Calculated properties

Crystal  Space group  Case  Theory  Theoretical band-gap energy [eV]  experiment
rhombohedral LuOF  R-3m  -  DFT-PBEsol  5.0  -
Na4B2O5  C2/c  -1% biaxial strain in the (100) plane  PBE+D3  3.8  -
orthorhombic Nb3WO8  Immm  -  SCAN  0.0  -
elpasolite Cs2LiYCl6  -  -  DFT-PBE  5.0  band gap 7.5 eV (estimate from optical spectroscopy)
tetragonal CrSi2  I4/mmm  -  DFT-PBEsol  0.0  CrSi2 (P6222): band gap 0.35 eV
monoclinic RuCoNi  P21/m  ε_biax = +1.5% in the (100) plane  vdW-DF2  0.0  -
trigonal Hf3TiNb2N6  P-3m1  ε_biax = -0.75% in the (0001) plane  DFT-PBEsol  0.0  -
rhombohedral InAlO3  R32  uniaxially strained by +0.75% along [1-100]  MS2  2.8  -
Pt3Pd4NiSi8  Pm  +3% uniaxial strain along [100]  WC  0.0  -
rhombohedral SnSb2O6  R3  R3 ordering, 35% unlike pairs  PBEsol0  2.4  -
α-SnSe  Pnma  +2.25% uniaxial strain along [010]  PBE0@PBE  1.8  unstrained SnSe (Pnma): band gap 0.88 eV (polycrystal, 95% dense, UV-Vis-NIR reflectance)
A15 Ta  -  -  revPBE  0.0  Ta (Im-3m): band gap 0 eV (a metal, no gap)